Ba3Hf2O7 in I4/mmm (-0.75% biaxial strain in the (100) plane) was studied in r2SCAN meta-GGA (remark: without LO-TO splitting), where its top optical phonon equals 691 cm-1. Within DFT (PBEsol), GaVO4 in Cmcm, No. 63 is found to have a mean electron mass of 2.89 m_e. Ba2ZnIn in P4/mmm was studied in vdW-DF2, where its density of states within about 0.2 eV of the Fermi level equals 0.758 states/eV per atom, its mean Fermi velocity equals 3.692 10⁵ m/s, its Drude plasma energy (mean over directions) equals 3.140 eV, its Drude plasma energy (in the basal plane) equals 2.553 eV, its Drude plasma energy (along c) equals 4.068 eV and its resistivity times mean free path, ρλ (mean over directions) equals 27.59 10⁻¹⁶ Ω m². LuCoSi in P4/nmm, No. 129 was studied in PET-OMat-S (machine-learned potential), where its highest zone-centre vibration of the computed cell equals 364.2 cm⁻¹. MnGa4 in Im-3m, No. 229 (-1% biaxial strain in the (001) plane) was studied in DFT-LDA, where its density of states within about 0.4 eV of the Fermi level equals 0.528 states/eV per atom and its largest spin moment on one atom equals 0.729 μB. Measurements on unstrained MnGa4 (cubic PtHg4 type, Im-3m) find an ordered moment of 0.8 μB (for Mn, 1.5 K, neutron powder diffraction). La2AgIn3 in P3m1 (at 1.5 GPa) was studied in r2SCAN+SOC, where its volume equals 27.1 Å³/atom. CoPt2 in Immm, No. 71 was studied in r2SCAN meta-GGA, where its density equals 17.64 g/cm³, its mean distance to the nearest neighbour equals 2.668 Å, its lattice constant a equals 2.708 Å, its lattice constant b equals 3.774 Å, its lattice constant c equals 8.270 Å and its mean distance from the Co site to its 12 nearest neighbours equals 2.704 Å. Sr2CdH6 in Fm-3m, No. 225 was studied in DFT-LDA, where its bulk modulus equals 49 GPa.